crystal & space group & system & method & remark & result & experimental value \\
\hline
(001) Ba₂MnO₃ surface & C2/c & 12.7 Å thick layer & PBE & not the ground state & average nearest-neighbor distance 2.194 angstrom; distance between the top and bottom atomic planes of the slab 11.34 angstrom; shortest interatomic distance 1.917 angstrom & - \\
(10-10) Cd₆SeTe₅ surface & P31m & 6.9 Å thick layer & SCAN & - & ionization energy 5.77 eV & - \\
ordered Hf₀.₅Zr₀.₅SSe & Cm & freestanding sheet, 3-layer slab & HSE06@PBE & - & calculated energy band gap 1.32 eV & - \\
(110) cadmium telluride surface & - & 11.7 Å thick layer & PBE & - & electron affinity (EA) 4.04 eV & CdTe (F-43m): electron affinity = 4.28 eV \\
Hg2P3Cl & C2/c & (001) surface, 7.5 Å film & PBE+D3 & - & electron affinity (EA) 5.22 eV & - \\
InGaN2 & Pmc21 & (010) surface, 17.5 Å film & PBE & doubtful: it includes the strain energy of another functional's geometry & γ_surf 1.42 J m⁻² & - \\
Be5Zr & P6/mmm & neutral Zr vacancy, 54-atom cell, Zr-rich & PBE & doubtful & energy of formation 4.08 eV & - \\
Mg₂S₃Zn & I-4m2 & - & HSE06@PBE & - & calculated energy band gap 4.00 eV & - \\
HfTi2N2O & I4mm & (110) surface, 8.6 Å film & SevenNet-0 (machine-learned potential) & - & γ_surf 1.17 J m⁻² & - \\
HfSSe & - & sheet & PBE & - & calculated widest gap in the density of states around EF 0.926 eV; calculated electronic gap between occupied and empty levels 0.926 eV & - \\
ordered Ge₀.₅Si₂.₅N₄ & I-4 & neutral vacant nitrogen site (Va_N) (next to 3 Si), 28-atom host supercell, chemical potentials taken from the elemental phases & revPBE & doubtful: it includes the strain energy of another functional's geometry & energy of formation 4.87 eV & - \\
β-tin nitride & - & boron-on-tin substitution (B_Sn), on 1 of 12 sublattice sites & r²SCAN & - & lattice constant c 3.393 angstrom; doped-site bond distance d_avg, averaged over the 4 nearest neighbours 1.631 angstrom; volume change per atom -9.625 % & - \\
GeLi₆MoO₈ & P2 & fluorine-on-oxygen substitution (F_O) (next to 5 Li and 1 Mo), doped with 6.25% fluorine & PBE & - & total magnetic moment per cell 1 Bohr magnetons & - \\
(100) θ-alumina surface & - & 5.8 Å thick layer & PBE & - & ionization energy 6.97 eV & - \\
ordered MgSi₀.₅Ge₀.₅O₃ & Cm & - & revPBE & doubtful: it includes the strain energy of another functional's geometry & enthalpy of mixing ΔH_mix from the C2/m end members MgSiO₃ and MgGeO₃ 15.29 meV per atom & - \\
InN₆Sc₅ & P-3m1 & neutral antisite indium on the scandium sublattice (In_Sc) (site 3 of 3), 36-atom host supercell, chemical potentials taken from the elemental phases & r²SCAN & - & energy of formation 4.75 eV & - \\
ordered W₀.₇₅Mo₀.₂₅Si₂ & Cmmm & gallium-on-silicon substitution (Ga_Si) (next to 1 Mo, 5 Si and 4 W), on 1 of 24 sublattice sites & PET-OMat-S (machine-learned potential) & - & energy of substitution 0.64 eV & - \\
NaBiS2 & R-3m & - & PBEsol & - & lattice constant a 4.014 angstrom; lattice constant c 20.17 angstrom; mass density 5.241 g/cc; average nearest-neighbor distance 2.841 angstrom; shortest interatomic distance 2.819 angstrom & - \\
FeCoB2 & Pmn21 & (100) surface, 4.5 Å film & PBE & - & average nearest-neighbor distance 1.939 angstrom; distance between the top and bottom atomic planes of the slab 2.926 angstrom; shortest interatomic distance 1.794 angstrom & - \\
CNNb₂ & Imm2 & neutral antisite nitrogen on the carbon sublattice (N_C), 32-atom host supercell, chemical potentials taken from the elemental phases & PBEsol & - & energy of formation -2.33 eV & - \\
WMo2S6 & Cm & - & HSE06@PBE & - & calculated energy band gap 1.30 eV & - \\
boron nitride & - & sulfur-on-nitrogen substitution (S_N) in a sheet, on 1 of 16 sublattice sites & PBE0+D4 & doubtful & electron affinity (EA) 1.56 eV & - \\
Mo₂Ta & Cmcm & - & EAM (force field) & - & bulk modulus K 237 GPa & - \\
YIn2GaN4 & Cm & (010) surface, 5.4 Å film & r²SCAN & - & ionization energy 4.55 eV & - \\
permingeatite (Cu₃SbSe₄) & - & (100)-oriented surface, 5.6 Å thick layer & PBEsol & - & DOS within ~0.2 eV of EF 0.466 states/eV per atom & - \\
FeB-type TiSi & Pnma & (010) surface, 5.4 Å film & PBE & doubtful: it includes the strain energy of another functional's geometry & γ_surf 1.90 J m⁻² & - \\
Be₅Cd & R32 & - & PBEsol & - & DOS within ~0.4 eV of EF 0.083 states/eV per atom; ħω_p (directional average) 4.921 eV; ħω_p,ab 5.250 eV; bare c-axis plasma frequency ωp,c 4.188 eV; bulk resistivity × MFP, directional mean 22.96 10⁻¹⁶ Ω m²; ab-plane ρ × λ 20.36 10⁻¹⁶ Ω m² & - \\
scheelite-type yttrium orthovanadate & I4₁/a & - & PBE & - & mass density 4.668 g/cc; average nearest-neighbor distance 1.843 angstrom; lattice constant a 5.066 angstrom; lattice constant c 11.30 angstrom; avg. distance from Y to its 8 NNs 2.385 angstrom & a = 5.04, c = 11.24 Å (powder, X-ray diffraction); YVO4 (zircon, I41/amd): density = 4.21 g/cm³ \\
CdO₆Zn₅ & P3m1 & copper-on-zinc substitution (Cu_Zn) (site 2 of 5), on 1 of 15 sublattice sites & PBE & - & total magnetic moment per cell 1.013 Bohr magnetons; maximum site-projected spin moment 0.566 Bohr magnetons & - \\
(110) GeSiW surface & I4mm & 11.5 Å thick layer & PBEsol & - & average nearest-neighbor distance 2.554 angstrom; distance between the top and bottom atomic planes of the slab 9.558 angstrom; shortest interatomic distance 2.484 angstrom & - \\
SSeSn & P1 & freestanding sheet, 2-layer slab & HSE06@PBE & - & calculated energy band gap 1.70 eV & SSeSn (alloy, P-3m1): band gap = 1.59 eV (nanostructure, diffuse reflectance) \\
BiSbO2Br2 & - & sheet & LDA (VWN) & doubtful: it includes the strain energy of another functional's geometry & enthalpy of mixing from the two-dimensional end members BiOBr and SbOBr of the same structure type -11.16 meV per atom & - \\